Simulation summary

| formula | space group | system | theory | remark | result | experiment |
|---|---|---|---|---|---|---|
| CuPdSn | I4/mmm, #139 | - | DFT-PBEsol | - | formation energy -0.3 eV/atom | - |
| SnPbO2 | Pm, #6 | superlattice, 1/1 stacking | GLLB-SC | doubtful | electron effective mass 0.34 m_e | - |
| Nb6GeSb | Pm-3, #200 | superlattice, 1/1 stacking | MS-B86bl | - | volume 18 Å³/atom | - |
| UAsS | P4/nmm, #129 | - | DFT-PBEsol | - | formation energy -1.1 eV/atom | - |
| Y3ZnN | Pm-3m, #221 | - | DFT (LDA) | - | density of states within about 0.4 eV of the Fermi level 0.829 states/eV per atom | - |
| HfRhPdAg | Pmmm, #47 | - | SOGGA | - | formation energy -0.6 eV/atom | - |
| Sr4BiSbBr2 | P2_1/m, #11 | superlattice, 2/2 stacking | PBEsol+D3 | - | volume 35 Å³/atom | - |
| MgMnMo2O8 | P-1, #2 | superlattice, 2/2 stacking | SevenNet-0 (machine-learned potential) | not the ground state | bulk modulus 115 GPa | - |
| Cr4AlGa | P4/nmm | 2 + 2 superlattice | PET-OMat-S (machine-learned potential) | - | formation energy -0.1 eV/atom | - |
| HfRh2AsP | P3m1, #156 | superlattice, 3/3 stacking | PET-OMat-S (machine-learned potential) | - | volume 17 Å³/atom | - |
| TiB | Pnma | - | DFT (LDA) | - | calculated band gap 0.0 eV | band gap 0 eV (a metal, no gap) |
| MoWCr2Ni2 | Imm2, #44 | superlattice, 1/1 stacking | DFT-r2SCAN | - | density of states within about 0.4 eV of the Fermi level 1.078 states/eV per atom | - |
| CuAgSc2S4 | I-4 | 1 + 1 superlattice | DFT-PBEsol | - | volume 22 Å³/atom | - |
| AlAg | P-6m2, #187 | superlattice, 3/3 stacking | DFT (LDA) | - | volume 16 Å³/atom | AlAg (R-3m): volume 17.18 Å³/atom (diffraction) |
| NdPt2Ge2 | I4/mmm | - | PBEsol+SOC | - | magnetic moment 0.7 μB/atom | - |
| L12 TiPd3 | - | - | DFT-PBEsol | doubtful: the average over energy may be far from the value at the Fermi level itself, and can even change the other way | density of states within about 0.4 eV of the Fermi level 0.870 states/eV per atom | - |